Computed values

rhombohedral Hf4C3N [R-3m], N_{C}[0] (site 1 of 2), 32-atom supercell / PBEsol / electronic DOS in a window of about ±0.4 eV centered on the Fermi energy: 0.181 states/eV per atom
monoclinic Mn2Fe3(001) surface [C2/m], 4.4 Å thin film / PBEsol / electronic DOS in a window of about ±0.2 eV centered on the Fermi energy: 1.284 states/eV per atom / spin polarisation in the vicinity of the Fermi level: 7.77 % / highest spin moment of any atom: 3.178 μB
trigonal MgZnO2(11-20) surface [P3m1], 8.2 Å thin film / PBE / ionization potential (IP): 5.71 eV
monoclinic In8Ga2PNAs8 [C2] / MACE-MPA-0+D3(BJ) (machine-learned potential) / arithmetic mean of the Voigt and Reuss shear moduli: 21.84 GPa / polycrystalline Young's modulus (Hill): 58.73 GPa / maximum zone-centre phonon frequency ω_max of the modelled cell: 420.1 cm^-1 / In4GaPAs4–In4GaNAs4 mixing energy (Imm2 endmembers as reference): -8.221 meV per atom
TiWGe2Si2 [F222] / SevenNet-0 (machine-learned potential) / atomic volume: 14.8 Å³ per atom
PdSe2 [Pa-3] / PBE / atomic volume: 20.5 Å³ per atom; vs experiment: PdSe2 (Pbca): volume = 21.20 Å³/atom (diffraction)
Hg4CdSeTe4 [R3m], (11-20) surface, 6.8 Å film / PBE+D3(BJ) / ionization potential (IP): 4.92 eV
AlCu [R-3m], Pt substituting for Cu, 1 in 16 / PBEsol / electronic DOS in a window of about ±0.4 eV centered on the Fermi energy: 0.325 states/eV per atom
beta-Ge3N4 [P63/m], (0001) surface, 7.8 Å film / PBE+D3 / calculated band gap: 0.59 eV
cubic SrH2(111) surface [Fm-3m], 13.5 Å thin film / WC (remark: doubtful: it includes the strain energy of another functional's geometry) / surface formation energy: 0.35 J m-2
SrMg2FeH8 [P-3m1], (10-10) surface, 7.8 Å film / PBEsol (remark: doubtful) / ionization potential (IP): 3.83 eV
Mo2SeS2Te, sheet / PBE0@PBE / calculated band gap: 2.62 eV